Calculated properties

compound, symmetry, case, functional, remark, result, experiment
ruthenium gallium germanide Ru4GaGe3, Im-3m, -, r²SCAN, -, mean surface energy of the equilibrium shape 1.58 J/m²; flatness of the equilibrium shape 1; elongation of the equilibrium shape 1; sphericity of the equilibrium shape 0.93; formation energy of a 5 nm particle -0.095 eV per atom, -
Pd4AsSe7, P2_1, -, r²SCAN, -, shear modulus 27 GPa; Young's modulus 68 GPa, -
Mg5RhPd5Bi intermetallic, Pmma, -, r²SCAN, -, formation energy -0.6 eV/atom, -
Zr6Pd2Hg intermetallic, I4/mmm, (001) facet, r²SCAN, -, surface energy 1.4 J/m2, -
W3Mo22S47, P31m, -, r2SCAN+rVV10, the magnetic order is undecided, largest atomic moment 1.42 μB; magnetisation 0.02 T; lead of parallel spins over the best other order 0.0 meV per magnetic atom, -
Zr6KC4Te4, P2/m, -, r2SCAN+rVV10, -, bulk modulus 70 GPa, -
La21As16Te8, P-3m1, -, r2SCAN+rVV10, -, volume 33 Å³/atom, -
Ta3Mo intermetallic, Fm-3m, -, r²SCAN, -, formation energy -0.1 eV/atom, -
TiTaAuN, P-3m1, -, r²SCAN, -, "mean linear thermal expansion at 300 K in the full quasi-harmonic approximation by r2SCAN 9.8 10⁻⁶/K; share of the positive part of the expansion at 300 K that modes with a negative Grüneisen parameter cancel, by r2SCAN 0.00 %; lowest thermal expansion in any direction at 300 K by r2SCAN 8.9 10⁻⁶/K; highest thermal expansion in any direction at 300 K by r2SCAN 9.2 10⁻⁶/K", -
monoclinic Cu2GeS3, Cc, -, HSEsol, -, formation energy -0.5 eV/atom, "formation enthalpy -213.7 kJ/mol (298 K, EMF with Cu4RbCl3I2 solid electrolyte)"
Mg12SbTe10I, P-42m, -, r2SCAN+rVV10, -, density 3.73 g/cm³; energy above competing phases 26 meV/atom; cohesive energy 3.09 eV/atom, -
zinc germanium phosphide (ZnGeP2), P-4m2, -, DD-RSH-CAM with spin-orbit coupling, -, computed excess of the least direct gap over the band gap by DD-RSH-CAM 0.18 eV, -